Crystal & Space group & System & experiment & Theory & Remark & Atomic volume [A^3/atom] \\
\hline
hexagonal La2O3 & P-3m1 & +2.25% equibiaxial strain in (0001) & unstrained La2O3 (Ia-3): volume = 18.62 Å³/atom (diffraction) & PET-OMAD-S (machine-learned potential) & doubtful: it relaxed to a cell whose proportions differ from the given one's by over 8% & 16.3 \\
Cu15Al4 & P4/mmm & - & - & EAM (force field) & - & 12.4 \\
Ru7Ag3 & P-6m2 & - & - & SevenNet-0 (machine-learned potential) & - & 15.1 \\
Heusler Ga2IrLi & - & -1.5% equibiaxial strain in (001) & unstrained Ga2IrLi (Fm-3m): volume = 13.53 Å³/atom (diffraction) & BLYP & - & 15.0 \\